* monoclinic Ti2PtPdSi4 in Pm, #6, under 5 GPa: DFT-r2SCAN atomic volume 14.3 Å³ per atom
* tetragonal PtGe2 in I4/mmm, #139: DFT-r2SCAN atomic volume 17.1 Å³ per atom [expt.: PtGe2 (Pnnm): volume = 17.39 Å³/atom (diffraction)]
* trigonal Pt2Al3 in P-3m1, #164: PW91 atomic volume 16.5 Å³ per atom
* monoclinic Nb2S5 in P2/m, #10, under 7.5 GPa: DFT-PBEsol atomic volume 21.4 Å³ per atom